## rhombohedral Ag3AsS3 (silver thioarsenite) (R3c, No. 161)
DFT (PBE) results
volume: 23 Å³/atom
observed: volume = 20.83 Å³/atom (35 K, diffraction)

## monoclinic HfZr2SiO8 (C2/m, No. 12)
PET-OMat-S+D3(BJ) (machine-learned potential) results
volume: 11 Å³/atom

## trigonal Ga6Al2NAs7 (P3m1, No. 156)
MACE-MPA-0 (machine-learned potential) results
shear modulus (Hill average): 27.94 GPa
Young's modulus (Hill average): 74.36 GPa
elastic constant C11: 108.2 GPa
elastic constant C12: 66.06 GPa
elastic constant C13: 42.94 GPa
elastic constant C33: 138.9 GPa

## tetragonal LiNbO3 (lithium niobate) (P4mm, No. 99)
DFT (PBEsol) results
bulk modulus: 121 GPa
observed: LiNbO3 (trigonal, R3c): bulk modulus = 114.9 GPa (single crystal, 293 K, Hill average of single-crystal constants, adiabatic, resonance)